half-Heusler lithium magnesium nitride by SCAN0 => calculated direct band gap 4.794 eV [observed: LiMgN (alloy, Fm-3m): band gap 3.3 eV]
tetragonal K2NbO3F (I4mm) by DFT-HSE06 => calculated direct band gap 3.973 eV
InGa3P2As2 (P3m1), at 4 GPa by RS-DDH => calculated direct band gap 1.427 eV
tetragonal ordered Si0.5Ge0.5 (P-4m2), ε_[100] = +1%, uniaxial by GFN1-xTB (tight binding) (remark: doubtful: the gap is so narrow that the bands may be crossed or inverted) => calculated direct band gap 0.101 eV